Computed values

At the PBE level, Ga substituting for Sn in Ge3Sn [P3m1] (11.1% Ga) shows a lattice constant a of 4.193 Å, a lattice constant c of 6.965 Å, a mean distance from the doped site to its 4 nearest neighbours of 2.489 Å and a change in volume per atom of -1.357 %. According to PBEsol, Sc2AlN3 [Cmc21] has a lattice constant a of 10.65 Å, a lattice constant b of 6.136 Å, a lattice constant c of 4.453 Å, a density of 3.628 g/cm³, a mean distance to the nearest neighbour of 1.964 Å and a shortest distance between two atoms of 1.883 Å. According to r²SCAN, a Fe_Co center (6-fold site) in tricobalt tetrasulfide [I41/amd] (sublattice concentration 1/12) has a lattice constant a of 6.701 Å, a lattice constant c of 9.463 Å, a mean distance from the doped site to its 6 nearest neighbours of 2.303 Å and a change in volume per atom of 7.325 %. At the PBE level, In3GaAl2P6 [P-4m2] shows a lattice constant a of 4.044 Å and a lattice constant c of 17.23 Å. At the r²SCAN level, ordered In0.5Al0.5P0.75As0.25 [Pmm2] shows a lattice constant a of 4.057 Å, a lattice constant b of 8.090 Å and a lattice constant c of 5.744 Å. At the PBEsol level, a Mn_Co center in CoNi3Al4 [R-3m] (sublattice concentration 1/4) shows a lattice constant a of 4.037 Å, a lattice constant c of 19.83 Å, a mean distance from the doped site to its 8 nearest neighbours of 2.472 Å and a change in volume per atom of 0.346 %. At the PBE level, CrB-type YGe shows a lattice constant a of 4.286 Å, a lattice constant b of 10.76 Å, a lattice constant c of 3.967 Å, a density of 5.867 g/cm³, a mean distance to the nearest neighbour of 2.837 Å and a shortest distance between two atoms of 2.699 Å. Experimentally, it has a = 4.262, b = 10.694, c = 3.941 Å (powder, diffraction, on the paper's own axes). At the PBEsol level, MgAl3B8 [Pmmm] shows a lattice constant a of 3.266 Å, a lattice constant b of 5.239 Å and a lattice constant c of 6.026 Å. According to PBEsol, a Sn_Sb center in GST124 [R-3m] (sublattice concentration 1/8) has a lattice constant a of 4.222 Å, a lattice constant c of 39.35 Å, a mean distance from the doped site to its 6 nearest neighbours of 3.062 Å and a change in volume per atom of 0.281 %. According to PBE, Cu2InAlO4 [P-1] has a lattice constant a of 3.097 Å, a lattice constant b of 5.490 Å and a lattice constant c of 6.027 Å. At the PBEsol level, W2Co2CSe [Pmn21] shows a lattice constant a of 3.818 Å, a lattice constant b of 5.551 Å, a lattice constant c of 6.696 Å, a density of 13.49 g/cm³, a mean distance to the nearest neighbour of 2.070 Å and a shortest distance between two atoms of 1.933 Å. At the PBE+D3(BJ) level, Mo2VS4Se2 [Cm] shows a lattice constant a of 12.02 Å, a lattice constant b of 3.199 Å, a lattice constant c of 9.495 Å, a density of 5.556 g/cm³, a mean distance to the nearest neighbour of 2.390 Å and a β of the conventional cell of 120.0 °. According to r²SCAN, a Sn_Bi center (3-fold site) in froodite (Bi2Pd) (4.17% Sn substitution) has a lattice constant a of 12.82 Å, a lattice constant b of 4.302 Å, a lattice constant c of 5.708 Å, a mean distance from the doped site to its 3 nearest neighbours of 2.813 Å and a change in volume per atom of -0.607 %. At the PBE+D3(BJ) level, an Ag_Hg center (next to 4 Br) in HgBrI [P-4m2] (sublattice concentration 1/8) shows a lattice constant a of 4.288 Å, a lattice constant c of 11.67 Å, a mean distance from the doped site to its 4 nearest neighbours of 2.654 Å and a change in volume per atom of -2.324 %. At the PBE+D3(BJ) level, ReSTe [R3m] shows a lattice constant a of 3.237 Å, a lattice constant c of 19.67 Å, a density of 9.651 g/cm³, a mean distance to the nearest neighbour of 2.500 Å and a mean spacing of the layers of 6.557 Å. According to LDA, ordered Si0.5Ge0.25Sn0.25 [P-4m2] (ε_biaxial = +2.4%, strain plane (001)) has a lattice constant a of 4.144 Å and a lattice constant c of 5.629 Å.